First-principles data

Compound, Space group, Case, Functional, Remark, Result, measured
Ta₂W₃N₅, "Amm2, orthorhombic", under 2.5 GPa pressure, r2SCAN, -, volume per atom 10.4 A^3/atom, -
PtCo4Ni, P3m1, -, LDA, -, volume per atom 11.1 A^3/atom, -
AgMnAuAsTe₄, "I4̄, tetragonal", -, PBEsol+DMFT, -, largest persistent d-electron local moment in the paramagnet 4.717 μB; max. instantaneous d moment 4.750 μB, -
CuIn₂AlO₅, "P3m1, trigonal", -, LDA, -, density of electronic states g(E) within roughly 0.2 eV on either side of the Fermi level 0.260 states/eV per atom, -
InScGe2O7, C2/m, -, HSE06+BSE, -, spectral reflectance at 589 nm 9.820 %; index of refraction at 589 nm 1.913, -
cation-ordered rocksalt lithium orthoniobate, -, -, GW (G0W0@r²SCAN), -, calculated bandgap 6.28 eV, -
Hf₂SnS₅Se, "P3m1, trigonal", +1.5% biaxial strain parallel to (0001), r²SCAN+D3(BJ), -, orientationally averaged effective hole mass (harmonic average) 0.350 m_e; strain energy per atom 5.135 meV atom⁻¹; avg. in-plane stress (+ = tension) 2.420 GPa, -
Rh₂Ga₂Sn, "P3̄m1, trigonal", -, HSE12, -, calculated bandgap 0.00 eV, -
Ag₄Si₃, "I4mm, tetragonal", in the unit cell of Ag₄Al₃, r2SCAN, -, mean nearest-neighbour (NN) spacing 2.793 Å; mean Si-site bond distance (CN = 12) 2.821 Å, -
La₂P, "I4/mmm, tetragonal", -1.5% biaxial strain parallel to (001), r2SCAN, -, cell parameter a 4.326 Å; lattice parameter c 17.21 Å; density ρ 6.369 g/cm^3; mean nearest-neighbour (NN) spacing 3.106 Å; smallest first-neighbour distance of lanthanum 3.059 Å; maximum first-shell La–neighbour separation r_max 3.197 Å, -
Ti₅Mg₃, "Cmmm, orthorhombic", -, HISS+SOC, -, calculated bandgap 0.00 eV, -
AuAlO₂, "R3m, rhombohedral", -, vdW-DF2, -, volume per atom 14.5 A^3/atom, -
Rb₂KAg₃Sb₂, "R3̄m, rhombohedral", -2% biaxial strain parallel to (101̄0), evGW@r²SCAN, -, calculated minimum direct band gap 2.046 eV, -
Ta2Nb2SiC2, R3m, -, r2SCAN, -, density of electronic states g(E) within roughly 0.2 eV on either side of the Fermi level 0.594 states/eV per atom, -
SnSe, I4/mmm, -, LDA, -, volume per atom 26.4 A^3/atom, SnSe (Fm-3m): volume = 27.27 Å³/atom (diffraction)
V2MoTe6, C2/m, -0.75% uniaxial strain along [100], LDA, doubtful, density of electronic states g(E) within roughly 0.2 eV on either side of the Fermi level 0.424 states/eV per atom, -
Y₃In₄Al₂, "C2/m, monoclinic", -, optPBE-vdW, -, density of electronic states g(E) within roughly 0.2 eV on either side of the Fermi level 0.419 states/eV per atom, -
Hf2VAl, P4/mmm, -, PBEsol, -, net magnetization 0.12 μ_B/atom, -
SrSe₂, "C2/c, monoclinic", -, PBEsol, -, density ρ 4.844 g/cm^3; mean nearest-neighbour (NN) spacing 2.692 Å; cell parameter a 9.353 Å; cell length b 4.686 Å; lattice parameter c 8.755 Å; β (conventional cell) 118.6 deg, -
Co₄Au, "I4/m, tetragonal", "spin-polarized, FM", LDA, -, volume per atom 11.4 A^3/atom, -
cubic double perovskite strontium aluminum tantalate, -, -, SCAN, -, calculated bandgap 4.18 eV, -
Mg₂NiAg, "Fm3̄m, cubic", -, MACE-MPA-0 (machine-learned potential), without LO-TO splitting, highest Γ-point phonon frequency 250 cm-1, -
V₅W₂Cr, "I4/mmm, tetragonal", -, SevenNet-0 (machine-learned potential), without LO-TO splitting, highest Γ-point phonon frequency 240 cm-1, -
Mg₃HgS₃Se, "Amm2, orthorhombic", -, HSE06, -, calculated bandgap 2.51 eV, -